According to r2SCAN meta-GGA, Ag2LiAsSe4 (I-4) has a length of lattice vector a of 5.965 Å, a lattice constant c of 11.32 Å, a ρ_calc of 5.058 g/cm³, an average nearest-neighbour interatomic distance of 2.451 Å and an average bond length from Se to its 4 closest atoms of 2.545 Å.
According to r2SCAN meta-GGA, Ga2AlP2As (I-4m2) has a length of lattice vector a of 3.913 Å, a lattice constant c of 16.56 Å, a ρ_calc of 3.972 g/cm³ and an average nearest-neighbour interatomic distance of 2.385 Å.
According to rVV10, Hg3Sb2Br2 (P-1) has a length of lattice vector a of 4.711 Å, a unit-cell parameter b of 6.527 Å, a lattice constant c of 8.792 Å, a ρ_calc of 6.734 g/cm³, an average nearest-neighbour interatomic distance of 2.683 Å and a ⟨dNN⟩ for Br of 2.622 Å.
According to r2SCAN meta-GGA, Pb3SnSe4 (R-3m) (under biaxial strain of -3% in the (0001) plane) has a length of lattice vector a of 4.210 Å, a lattice constant c of 43.85 Å, a ρ_calc of 7.817 g/cm³, an average nearest-neighbour interatomic distance of 3.030 Å, a smallest first-neighbour distance of tin of 2.990 Å and a maximum distance from Sn to its first-shell neighbors of 2.990 Å.
According to r2SCAN meta-GGA, Co2NiGe2 (R3m) has a length of lattice vector a of 3.879 Å, a lattice constant c of 13.54 Å, a ρ_calc of 9.086 g/cm³, an average nearest-neighbour interatomic distance of 2.350 Å, a smallest first-neighbour distance of cobalt of 2.321 Å and a maximum distance from Co to its first-shell neighbors of 3.039 Å.
According to HSE06 hybrid DFT, Zn5S2SeTe2 (R3m) has a length of lattice vector a of 4.084 Å, a lattice constant c of 50.06 Å, a ρ_calc of 4.997 g/cm³, an average nearest-neighbour interatomic distance of 2.454 Å, a smallest first-neighbour distance of tellurium of 2.580 Å and a maximum distance from Te to its first-shell neighbors of 2.657 Å.
At the r2SCAN meta-GGA level, CoNiW2P4 (P-3m1) shows a length of lattice vector a of 3.310 Å, a lattice constant c of 11.15 Å, a ρ_calc of 9.558 g/cm³ and an average nearest-neighbour interatomic distance of 2.318 Å.
According to r2SCAN meta-GGA, SnGe4Se4Te (R3m) (-0.75% biaxial strain in the (0001) plane) has a length of lattice vector a of 3.999 Å, a lattice constant c of 55.12 Å, a ρ_calc of 5.565 g/cm³, an average nearest-neighbour interatomic distance of 2.696 Å, a smallest first-neighbour distance of selenium of 2.646 Å and a maximum distance from Se to its first-shell neighbors of 3.189 Å.
At the r2SCAN meta-GGA level, PbCO2Cl (C2/m) (under biaxial strain of -2% in the (010) plane) shows a length of lattice vector a of 5.812 Å, a unit-cell parameter b of 5.983 Å, a lattice constant c of 9.284 Å, a ρ_calc of 5.926 g/cm³, an average nearest-neighbour interatomic distance of 1.857 Å and a smallest first-neighbour distance of lead of 2.507 Å. In the lab, PbCO2Cl (C2/m) shows a = 5.941, b = 5.871, c = 9.421 Å (powder X-ray diffraction, on the paper's own axes).
According to HSE06 hybrid DFT, chalcopyrite ZnSnN2 (I-42d) (under an applied pressure of 5 GPa) has a length of lattice vector a of 4.696 Å, a lattice constant c of 9.480 Å, a ρ_calc of 6.740 g/cm³, an average nearest-neighbour interatomic distance of 2.038 Å, a smallest first-neighbour distance of tin of 2.044 Å and a maximum distance from Sn to its first-shell neighbors of 2.044 Å.
At the r2SCAN meta-GGA level, In2NP (P3m1) shows a length of lattice vector a of 3.852 Å, a lattice constant c of 12.64 Å, a ρ_calc of 5.613 g/cm³ and an average nearest-neighbour interatomic distance of 2.293 Å.
According to rVV10, Ti2SSe3 (Pm) (-1.5% [100] uniaxial strain) has a length of lattice vector a of 5.930 Å, a unit-cell parameter b of 3.550 Å, a lattice constant c of 6.148 Å, a ρ_calc of 4.680 g/cm³, an average nearest-neighbour interatomic distance of 2.509 Å and a smallest first-neighbour distance of selenium of 2.572 Å.
At the r2SCAN meta-GGA level, SrTiO3 (R-3c) shows a length of lattice vector a of 5.526 Å, a lattice constant c of 13.52 Å, a ρ_calc of 5.113 g/cm³, an average nearest-neighbour interatomic distance of 2.097 Å and an average bond length from Sr to its 12 closest atoms of 2.763 Å. Measurements on SrTiO3 (tausonite, cubic perovskite, Pm-3m) find a density of 5.12 g/cm³.
At the r2SCAN meta-GGA level, Ba2HfTiRh2P4 (C222) shows a length of lattice vector a of 5.666 Å, a unit-cell parameter b of 13.39 Å, a lattice constant c of 5.666 Å, a ρ_calc of 6.419 g/cm³ and an average nearest-neighbour interatomic distance of 2.633 Å.
According to r2SCAN meta-GGA, GaAl2P2Sb (I-4m2) (under an applied pressure of 1 GPa) has a length of lattice vector a of 4.009 Å, a lattice constant c of 17.07 Å, a ρ_calc of 3.722 g/cm³, an average nearest-neighbour interatomic distance of 2.426 Å, a smallest first-neighbour distance of aluminum of 2.391 Å and a maximum distance from Al to its first-shell neighbors of 2.594 Å.
At the HSE06 hybrid DFT level, Cd3Zn2Te5 (R3m) (+1.5% [11-20] uniaxial strain) shows a length of lattice vector a of 4.513 Å, a lattice constant c of 55.48 Å, a ρ_calc of 5.573 g/cm³, an average nearest-neighbour interatomic distance of 2.744 Å, a smallest first-neighbour distance of tellurium of 2.662 Å and a maximum distance from Te to its first-shell neighbors of 2.835 Å.
According to DFT (PBEsol), VCo3Al2 (P4/mmm) (+2.4% uniaxial strain along [001]) has a length of lattice vector a of 2.792 Å, a lattice constant c of 8.828 Å, a ρ_calc of 6.800 g/cm³, an average nearest-neighbour interatomic distance of 2.450 Å, a smallest first-neighbour distance of cobalt of 2.449 Å and a maximum distance from Co to its first-shell neighbors of 2.964 Å.
According to r2SCAN meta-GGA, LaZnAl (Imm2) has a length of lattice vector a of 4.674 Å, a unit-cell parameter b of 7.768 Å, a lattice constant c of 7.604 Å, a ρ_calc of 5.564 g/cm³, an average nearest-neighbour interatomic distance of 2.820 Å and a smallest first-neighbour distance of zinc of 2.644 Å.
According to r2SCAN meta-GGA, SrPdPt2O6 (Cmmm) (under biaxial strain of +4.5% in the (100) plane) has a length of lattice vector a of 7.097 Å, a unit-cell parameter b of 10.88 Å, a lattice constant c of 3.364 Å, a ρ_calc of 8.698 g/cm³, an average nearest-neighbour interatomic distance of 2.076 Å and a smallest first-neighbour distance of palladium of 2.061 Å.
According to DFT (PBEsol), BaCaAu2Zn2 (C2/m) has a length of lattice vector a of 7.948 Å, a unit-cell parameter b of 4.574 Å, a lattice constant c of 7.808 Å, a ρ_calc of 8.214 g/cm³, an average nearest-neighbour interatomic distance of 2.860 Å and an average bond length from Ba to its 14 closest atoms of 3.584 Å.
At the r2SCAN meta-GGA level, BaIr2Cu (R3m) (-2.4% biaxial strain in the (0001) plane) shows a length of lattice vector a of 4.255 Å, a lattice constant c of 16.74 Å, a ρ_calc of 11.11 g/cm³, an average nearest-neighbour interatomic distance of 2.644 Å, a smallest first-neighbour distance of iridium of 2.461 Å and a maximum distance from Ir to its first-shell neighbors of 2.557 Å.
According to r2SCAN meta-GGA, InAl2N3 (I-4m2) (-3% [110] uniaxial strain) has a length of lattice vector a of 3.195 Å, a lattice constant c of 13.96 Å, a ρ_calc of 4.918 g/cm³, an average nearest-neighbour interatomic distance of 1.940 Å, a smallest first-neighbour distance of aluminum of 1.899 Å and a maximum distance from Al to its first-shell neighbors of 1.913 Å.
At the r2SCAN meta-GGA level, Mg2STe (R3m) (+3% biaxial strain in the (0001) plane) shows a length of lattice vector a of 4.397 Å, a lattice constant c of 20.66 Å, a ρ_calc of 2.999 g/cm³, an average nearest-neighbour interatomic distance of 2.561 Å, a smallest first-neighbour distance of tellurium of 2.749 Å and a maximum distance from Te to its first-shell neighbors of 2.792 Å.
According to r2SCAN meta-GGA, Bi2GeO5 (Cmc2_1) has a length of lattice vector a of 15.72 Å, a unit-cell parameter b of 5.519 Å, a lattice constant c of 5.401 Å, a ρ_calc of 8.088 g/cm³ and an average nearest-neighbour interatomic distance of 1.956 Å. Experimentally, it has a = 15.667, b = 5.493, c = 5.376 Å (diffraction, on the paper's own axes).